First-principles data

crystal, space group, case, functional, remark, result, measured
gallium selenide, P-6m2, "neutral Li at an interstitial site (Liᵢ), under -0.75% of biaxial strain in the (0001) plane, 32-atom cell", optB88-vdW, -, calculated maximum bandgap in the neighbourhood of the Fermi energy 0.849 eV; calculated E_gap (HOMO-LUMO) 0.000 eV, undoped GaSe (P-6m2): band gap = 2.0 eV (300 K)
sillimanite (Al₂SiO₅), Pnma, -, mBJ, -, calculated maximum bandgap in the neighbourhood of the Fermi energy 7.290 eV; calculated E_gap (HOMO-LUMO) 7.290 eV, "band gap = 9.1 eV (single crystal, XPS valence edge plus core-level electron energy loss onset)"
Ba4Zr3SnO12, P4/mmm, "neutral Zr vacancy (site 1 of 2), 40-atom cell", DFT (r2SCAN), -, calculated maximum bandgap in the neighbourhood of the Fermi energy 2.621 eV; calculated E_gap (HOMO-LUMO) 0.000 eV, -
YScInN₃, Pmmm, "neutral missing In atom (v_In) (site 2 of 2), 24-atom cell", DFT-PBE, "doubtful: the moment doesn't fit the electron count, so bands are partly filled on this k-mesh", calculated maximum bandgap in the neighbourhood of the Fermi energy 0.750 eV; calculated E_gap (HOMO-LUMO) 0.000 eV, -
BaTiO3, Pm, "neutral Ba vacancy, 30-atom cell", hybrid DFT (HSE06), -, calculated maximum bandgap in the neighbourhood of the Fermi energy 2.314 eV; calculated E_gap (HOMO-LUMO) 0.344 eV; total magnetic moment per cell 2 Bohr magnetons; largest local spin magnetic moment μ_spin 0.413 Bohr magnetons, undoped BaTiO3 (P4mm): band gap = 3.25 eV
InAlAs2, Ima2, "neutral Al-on-In antisite (site 1 of 2), 32-atom cell", r2SCAN+rVV10, -, calculated maximum bandgap in the neighbourhood of the Fermi energy 0.990 eV; calculated E_gap (HOMO-LUMO) 0.990 eV, -
α-quartz silica, P3₂21, -, HSE06@PBE, -, calculated maximum bandgap in the neighbourhood of the Fermi energy 7.676 eV; calculated E_gap (HOMO-LUMO) 7.676 eV, band gap = 8.9 eV (α-quartz)
Ta2O5, Pbam, -, DFT-PBEsol, -, calculated maximum bandgap in the neighbourhood of the Fermi energy 2.941 eV; calculated E_gap (HOMO-LUMO) 2.941 eV, Ta2O5 (phase not stated): band gap = 4.2 eV (300 K)
Zr3Ge3N8, C2, -, HSEsol, -, calculated maximum bandgap in the neighbourhood of the Fermi energy 2.661 eV; calculated E_gap (HOMO-LUMO) 2.661 eV, -
In₅AlP₆, P-4m2, -, PBE+D3(BJ), -, calculated maximum bandgap in the neighbourhood of the Fermi energy 0.741 eV; calculated E_gap (HOMO-LUMO) 0.741 eV, -
ordered Ge₀.₁Si₀.₉, R3m, -, hybrid DFT (HSE06), -, calculated maximum bandgap in the neighbourhood of the Fermi energy 1.128 eV; calculated E_gap (HOMO-LUMO) 1.128 eV, -
ZrPI, -, "Te substitutional on I (Te_I) in a sheet, 11.1% Te", r2SCAN+rVV10, -, calculated maximum bandgap in the neighbourhood of the Fermi energy 1.678 eV; calculated E_gap (HOMO-LUMO) 0.000 eV, -
molybdenum disulfide, -, sheet, HSE06@PBE, -, calculated maximum bandgap in the neighbourhood of the Fermi energy 2.258 eV; calculated E_gap (HOMO-LUMO) 2.258 eV, -
AgAuF4, Fmmm, -, HSE06@PBE, -, calculated maximum bandgap in the neighbourhood of the Fermi energy 3.038 eV; calculated E_gap (HOMO-LUMO) 3.038 eV, -
Ba2TiO4, I4/mmm, "neutral Ba interstitial, 35-atom cell", DFT-PBEsol, -, calculated maximum bandgap in the neighbourhood of the Fermi energy 2.236 eV; calculated E_gap (HOMO-LUMO) 0.000 eV, -
ordered SnS₁.₅Se₀.₅, P3m1, "neutral missing Se atom (v_Se), under +1% of biaxial strain in the (0001) plane, 24-atom cell", hybrid DFT (HSE06), -, calculated maximum bandgap in the neighbourhood of the Fermi energy 0.699 eV; calculated E_gap (HOMO-LUMO) 0.699 eV, -
ordered Ge₀.₂₅Si₀.₇₅O₂, Cmmm, "neutral native O interstitial (Oᵢ), 24-atom cell", MS2, -, calculated maximum bandgap in the neighbourhood of the Fermi energy 4.433 eV; calculated E_gap (HOMO-LUMO) 4.433 eV, -
bismuth telluroiodide, P6₃mc, "Se substitutional on I (Se_I), 1 in 8", PBE+D3(BJ), "doubtful: the moment doesn't fit the electron count, so bands are partly filled on this k-mesh", calculated maximum bandgap in the neighbourhood of the Fermi energy 1.079 eV; calculated E_gap (HOMO-LUMO) 0.000 eV, "undoped BiTeI (trigonal polar layered, P3m1): band gap = 0.36 eV (optical spectroscopy)"
α-Ga₄GeO₈, -, "Zn substitutional on Ga (Zn_Ga) (6-fold site), 1 in 8", DFT-PBE, -, calculated maximum bandgap in the neighbourhood of the Fermi energy 1.926 eV; calculated E_gap (HOMO-LUMO) 0.000 eV, -
TiSnS₄, P-3m1, -, PBE0, -, calculated maximum bandgap in the neighbourhood of the Fermi energy 1.734 eV; calculated E_gap (HOMO-LUMO) 1.734 eV, -
ordered Mg₀.₂₅Zn₀.₇₅O, Pmm2, "N substitutional on O (N_O) (next to 2 Mg and 2 Zn), 25% N", DFT-PBE, "doubtful: the moment doesn't fit the electron count, so bands are partly filled on this k-mesh", calculated maximum bandgap in the neighbourhood of the Fermi energy 0.412 eV; calculated E_gap (HOMO-LUMO) 0.000 eV, "Mg0.25Zn0.75O (alloy, P63mc): band gap = 3.83 eV (film, optical absorption)"
ordered Ge₀.₃₇₅Si₀.₆₂₅, R3m, -, GFN1-xTB (tight binding), -, calculated maximum bandgap in the neighbourhood of the Fermi energy 0.369 eV; calculated E_gap (HOMO-LUMO) 0.369 eV, -
zinc sulfide, R3m, "neutral missing S atom (v_S) (site 3 of 4), 32-atom cell", vdW-DF2, -, calculated maximum bandgap in the neighbourhood of the Fermi energy 1.799 eV; calculated E_gap (HOMO-LUMO) 1.799 eV, "undoped ZnS (cubic, F-43m): band gap = 3.8 eV (single crystal)"
wurtzite gallium phosphide, -, "neutral H at an interstitial site (Hᵢ), 36-atom cell", optB88-vdW, -, calculated maximum bandgap in the neighbourhood of the Fermi energy 0.930 eV; calculated E_gap (HOMO-LUMO) 0.000 eV, "GaP (P63mc): band gap = 2.19 eV (nanostructure, film, 10 K, photoluminescence excitation)"
Mg₂ZnO₃, C2/m, -, mBJ, -, calculated maximum bandgap in the neighbourhood of the Fermi energy 4.611 eV; calculated E_gap (HOMO-LUMO) 4.611 eV, -
InGa₃Se₂S₂, P3m1, "neutral missing S atom (v_S) (next to 3 Ga), 32-atom cell", PBE+D3(BJ), -, calculated maximum bandgap in the neighbourhood of the Fermi energy 0.485 eV; calculated E_gap (HOMO-LUMO) 0.368 eV, -
TiGeSi₂O₈, Immm, "neutral missing Si atom (v_Si), 36-atom cell", DFT-PBEsol, "doubtful: the moment doesn't fit the electron count, so bands are partly filled on this k-mesh", calculated maximum bandgap in the neighbourhood of the Fermi energy 1.627 eV; calculated E_gap (HOMO-LUMO) 0.000 eV, -
manganese(II) chloride, C2/m, "Se substitutional on Cl (Se_Cl), 1 in 24", rVV10, -, calculated maximum bandgap in the neighbourhood of the Fermi energy 0.916 eV; calculated E_gap (HOMO-LUMO) 0.039 eV, -
ordered SnS₁.₇₅Se₀.₂₅, Pm, "As substitutional on S (As_S) (site 7 of 7), 1 in 14", hybrid DFT (HSE06), doubtful, calculated maximum bandgap in the neighbourhood of the Fermi energy 0.371 eV; total magnetic moment per cell 1 Bohr magnetons, -
ordered InP₀.₂₅As₀.₇₅, Cm, -, r2SCAN+D3(BJ), -, calculated maximum bandgap in the neighbourhood of the Fermi energy 0.292 eV; calculated E_gap (HOMO-LUMO) 0.292 eV, -
SnPtS₂Se₂, Pm, -, DFT-PBE, -, calculated maximum bandgap in the neighbourhood of the Fermi energy 0.337 eV; calculated E_gap (HOMO-LUMO) 0.337 eV, -
Ga₂AlAs₃, P1, "neutral Ga antisite on the Al site (Ga_Al) (site 1 of 2), 24-atom cell", PBE0@PBE, -, calculated maximum bandgap in the neighbourhood of the Fermi energy 2.133 eV; calculated E_gap (HOMO-LUMO) 2.133 eV, -